| formula | symmetry | experiment | theory | result |
|---|---|---|---|---|
| Mn₂FeGe | P4/mmm | - | DFT (r2SCAN) | noncollinear (NCL) energy gain ΔE vs. the lowest collinear (CL) state 36.7 meV per magnetic atom; energy gain of noncollinear order at fixed geometry 45.9 meV per magnetic atom; energy gain of noncoplanar order over the lowest coplanar or collinear state 0.0 meV per magnetic atom; energy lowering from the trial's own spin structure to the most stable one found, whether collinear or non-collinear 36.7 meV per magnetic atom; angle between the nearest non-collinear spins 69 deg; net magnetization per magnetic atom after relaxation of the spin directions 1.59 Bohr magnetons |
| LaIr3PtBe4 | P4/nmm | - | DFT (r2SCAN) | formation energy from the elements -0.66 eV/atom |
| NaMn₂As₂ | I4/mmm | - | DFT (r2SCAN) | density 4.72 g/cm³; formation energy ΔE_cp relative to the most competing phases 44 meV per atom; E_coh 3.20 eV/atom; density of states at the Fermi energy 0.18 per eV per atom |
| Zr₃Ni₃Sb₄ | I4̄3d | volume 18.60 Å³/atom (295 K, diffraction) | DFT (r2SCAN) | average volume per atom 18.8 Å³ per atom |